Crystal	Space group	Case	Method	Remark	Calculated E_gap [eV]	measured
Au-Ag compound AuAg	Pm	-	LDA (VWN)	-	0.00	-
SnGeBi4Se8	-	sheet	rVV10	-	0.00	-
SnO2 (tin dioxide)	-	nanosheet, at the lattice parameters of PtO2	HSE	-	4.84	-
FePTe3	C2/m	-	rev-vdW-DF2	-	0.00	-
ZrO2 (zirconia)	P4_2/nmc	-	GW (G0W0 from LDA)	-	5.73	band gap 5.8 eV (tetragonal)
SnGeS2Se2	-	nanosheet	GGA-PBEsol	-	0.39	-
CdZnS2	Ima2	-3% biaxial strain in the (100) plane	r²SCAN	-	1.92	-
MgHgSeTe	Pmm2	-	r2SCAN+D3(BJ)	-	0.94	-
bismuth aluminum oxide BiAl3O6	R3	-	HSE06@PBE	-	3.89	-
Hg2SeTe	P-4m2	-	GGA-PBE	-	0.00	-
cesium silver aluminum chloride Cs2AgAlCl6	Fm-3m	-	GGA-PBEsol	-	2.05	-
InGa2BN4	P3m1	-	PBE0@PBE	-	2.71	-
CuGaO2	Cmc21	+0.8% uniaxial strain along [001]	rev-vdW-DF2	-	0.00	unstrained CuGaO2 (phase not stated): optical gap 3.6 eV (direct absorption edge, at F and L points)
SnSiO4	C2221	-1% biaxial strain in the (001) plane	GGA-PBEsol	-	3.01	-
strontium magnesium nitride SrMg2N2	P-3m1	-	DFT-LDA	-	1.69	-
GeBiSbTe4	R3m	-1.5% equibiaxial strain in (0001), other strain components zero	DFT-LDA	-	0.16	unstrained GeBiSbTe4 (trigonal, R-3m): band gap 0.2 eV
Co-Au compound Co2Au	I4/mmm	-	DFT-LDA	-	0.00	-
magnesium tin selenide Mg2SnSe3	Immm	-	r²SCAN	-	0.96	-
gallium germanide Ga3Ge2	P4/mbm	-	rSCAN	-	0.00	-
Ti5SiN8	I-4	-	GLLB-SC	-	2.40	-
Ga2AlPAs2	I-4m2	-3.6% biaxial strain in the (100) plane, other dimensions held	GW (G0W0 from PBE)	-	1.49	-
cubic germanium selenide	-	-	PBEsol+SOC	doubtful: so small a gap may close between the k-points	0.09	GeSe (Pnma): band gap 1.0 eV (single crystal, optical absorption)
hafnium tin oxide HfSn3O8	I-42m	-	GW (G0W0 from PBEsol)	-	2.95	-
MgB2ZrO6	R-3	-	HSE06@PBE	-	6.37	-
rubidium potassium lanthanum telluride RbKLa2Te4	C2/m	uniaxial ε_[001] = +1.5%, ε_⊥ = 0	GGA-PBE	-	1.72	-
yttrium indium gallium nitride YIn3Ga2N6	P3m1	-	r2SCAN0	-	2.81	-
tungsten chromium boride WCr2B3	Amm2	-1% biaxial strain parallel to (001)	GGA-PBEsol	-	0.00	-
AlBNP	P-6m2	under uniaxial strain of -2% in the [11-20] direction	HSE06@PBE	-	0.43	-
manganese iron cobalt germanide MnFe2CoGe2	P3m1	-	vdW-DF-cx	-	0.00	-
tetragonal barium titanate	P4mm	at the lattice parameters of PbTiO3	WC	-	1.79	unstrained BaTiO3 (perovskite, P4mm): band gap 3.3 eV (approximate)
Cd2Mg6S5Se3	P3m1	-	GGA-PBEsol	-	1.34	-
Sn2GeTe3	P-3m1	+2% biaxial strain parallel to (11-20)	r²SCAN	doubtful: so small a gap may close between the k-points	0.05	-